Simulation summary

LaMgAlSn in #164 | a learned potential, which relaxed it where DFT didn't | MLIP-relaxed volume: 27.18 A^3/atom | formation energy of the structure optimised solely with a machine-learnt potential: -0.480 eV/atom | MLIP hull distance at the MLIP-optimized geometry: 118 meV atom⁻¹
LuIr2B2 in #70 | PBEsol, quasi-harmonic to first order | α_L (directional mean, 300 K, PBEsol): 6.3 ppm/°C | Grüneisen γ (PBEsol, 300 K): 1.59 | PBEsol temperature derivative of pressure at constant volume at room temperature: 3.90 MPa/K | axial thermal expansivity α_a at room temperature using the PBEsol functional: 38.5 ppm/°C | b-axis coefficient of thermal expansion α_b at room temperature calculated with PBEsol: 1.7 ppm/°C | axial thermal expansivity in the c direction at room temperature from DFT-PBEsol: -21.4 ppm/°C
Hf2CoGa8 in #123 | DFT-r2SCAN | incompressibility: 115 GPa
RbPbBiFe2S6 in #12 | DFT-r2SCAN | formation energy per atom: -0.7 eV/atom
MnTcSb2O6 in #146 | DFT-r2SCAN | ρ_calc: 5.00 g/cm^3 | decomposition energy ΔE_d (compound minus competing phases): 49 meV atom⁻¹ | cohesive energy: 4.72 eV/atom
W4Si8N16Se3 in #1 | r²SCAN+rVV10 | ρ_calc: 5.58 g/cm^3 | cohesive energy: 6.10 eV/atom
AuS2I in #2 | r²SCAN+D4 | computed min. direct gap: 0.59 eV
Pb2PaO4I in #123 | r²SCAN+rVV10 | formation energy per atom: -2.4 eV/atom
Ti2O3 in #115 | DFT-PBE | formation energy per atom: -2.8 eV/atom; vs measured: Ti2O3 (R-3c): formation enthalpy = -1521 kJ/mol (298 K, Kubaschewski thermochemical tables)
Co2ClF5 in #5 | r²SCAN+U | mean atomic volume: 14 A^3/atom
MoO3 in Cm | r²SCAN+rVV10 | net spin moment: 0.0 μB per atom
Li4OsNbO7 in #1 | DFT-r2SCAN | mean atomic volume: 10 A^3/atom
ordered Sc3Cd0.5Zn0.5N in #225 | DFT-r2SCAN | shear modulus: 90 GPa | elastic modulus (E): 213 GPa
tavorite-type Fe(SO4)(OH) | r²SCAN+U | maximum local moment m_max: 4.03 μ_B | spontaneous magnetization: 0.00 T | energy advantage of parallel spin alignment over the best alternative arrangement: -79 meV per magnetic atom; vs measured: Fe(SO4)(OH) (Pnma): ordered moment = 4.55 μB (for Fe, 4.2 K, neutron powder diffraction)
KZn4P3 in #166 | DFT-r2SCAN | ρ_calc: 4.10 g/cm^3 | decomposition energy ΔE_d (compound minus competing phases): -8 meV atom⁻¹ | cohesive energy: 2.52 eV/atom
Ca2AlVO6 in #148 | DFT-r2SCAN | computed energy gap: 1.9 eV
NO3Cl in #19 | HSE06+D3 | mean atomic volume: 17 A^3/atom
K2Hf4O9 in #166 | DFT-r2SCAN | mean atomic volume: 15 A^3/atom
BiCdS2Br in #12 | DFT-HSE06 | computed min. direct gap: 2.61 eV
SrZn2As2 in P-3m1 | r²SCAN+rVV10 | net spin moment: 0.0 μB per atom
SrYbCuS3 in #63 | DFT-r2SCAN | formation energy per atom: -1.8 eV/atom
Sr2Ca2Mg7N8 in #156 | DFT-r2SCAN | net spin moment: 0.0 μB per atom
Cr2O5 in #59 | a learned potential, quasi-harmonic to first order, on a structure that the potential relaxed and DFT didn't | average linear thermal expansion coefficient at room temperature (machine-learning potential): 17.7 ppm/°C | average Grüneisen parameter at room temperature from a machine-learning potential: 0.58 | thermal pressure coefficient αK_T at room temperature (MLIP): 1.27 MPa/K | α_a(300 K) from a machine-learned interatomic potential: -3.6 ppm/°C | MLIP-predicted axial thermal expansion coefficient α_b at room temperature: 1.1 ppm/°C | MLIP-predicted c-axis CTE at room temperature: 55.6 ppm/°C
YFe4Co in #187 | DFT-r2SCAN | mean atomic volume: 15 A^3/atom